First-principles data

rhombohedral ScGa$_{2}$Al$_{2}$N$_{5}$ [R3m], (0001)-plane biaxial strain: +1%, cell clamped out of plane
functional: DFT-r2SCAN
frequency of the lowest Γ-point optical mode (negative values denote imaginary frequencies): 69.76 cm^-1

cubic HfIrAl [F$\bar{4}$3m]
functional: DFT-HSE06
remark: doubtful: it includes the strain energy of another functional's geometry
formation energy per atom: -0.8 eV per atom

orthorhombic Ga$_{2}$Al$_{3}$P$_{4}$As [Imm2], (010)-plane biaxial strain: +2.4%, cell clamped out of plane
functional: HISS
calculated VBM–CBM gap: 2.4 eV

rhombohedral AcRhH$_{6}$ [R$\bar{3}$m], -1% isotropic strain within the (0001) plane
functional: sX-LDA
calculated VBM–CBM gap: 2.7 eV

cubic Ti$_{3}$Sn [Pm$\bar{3}$m], +0.8% isotropic strain within the (001) plane
functional: BEEF-vdW
frequency of the lowest Γ-point optical mode (negative values denote imaginary frequencies): 152.7 cm^-1

cubic RhAl$_{3}$ [Pm$\bar{3}$n]
functional: DFT-HSE06
formation energy per atom: -0.7 eV per atom

Cd2Ni3Si [R-3m]
functional: DFT (LDA)
electronic density of states near the Fermi level (within about 0.2 eV): 0.388 states/eV per atom

MoSSe [Cm], +2.25% biaxial strain in the (100) plane
functional: GW (G₀W₀@r2SCAN)
calculated VBM–CBM gap: 1.0 eV
experimental value: MoSSe (P3m1): optical gap = 1.68 eV (film, 1 layer, photoluminescence)

monoclinic W$_{2}$SiGe [P2/m], in the unit cell of Ti$_{2}$SiGe
functional: DFT-r2SCAN
avg. NN distance r$_{NN}$: 2.548 Å
average distance from the W site to its 12 nearest neighbors: 2.815 Å

trigonal Y$_{3}$PBi$_{2}$ [P$\bar{3}$m1]
functional: RPA@r2SCAN
formation energy per atom: -1.3 eV per atom

rhombohedral HgHfF$_{6}$ [R$\bar{3}$]
functional: MACE-MPA-0+D3(BJ) (machine-learned potential)
remark: doubtful: it relaxed to a cell whose proportions differ from the given one's by over 8%
atomic volume: 17 Å^3/atom

tetragonal Pd$_{8}$Te [I4/mmm], +2% axial strain along [001] at fixed cross-section
functional: DFT-PBEsol
electronic density of states near the Fermi level (within about 0.2 eV): 1.058 states/eV per atom
E(ε) − E(0): 4.016 meV atom⁻¹
axial stress under uniaxial loading (tensile positive): 4.122 GPa

rhombohedral AgRhSe$_{2}$ [R3m]
functional: DFT-r2SCAN
remark: doubtful
harmonic average of the effective mass of holes over crystal directions: 0.580 m₀

cubic HfZr$_{3}$N [Pm$\bar{3}$m]
functional: DFT-PBEsol
formation energy per atom: -0.8 eV per atom

tetragonal Ti$_{4}$MoIr$_{3}$ [P4/mmm]
functional: BEEF-vdW
formation energy per atom: -0.7 eV per atom

orthorhombic Mg$_{3}$MoP$_{4}$ [Pmn2$_{1}$]
functional: DFT-PBEsol
electron effective mass: 1.02 m₀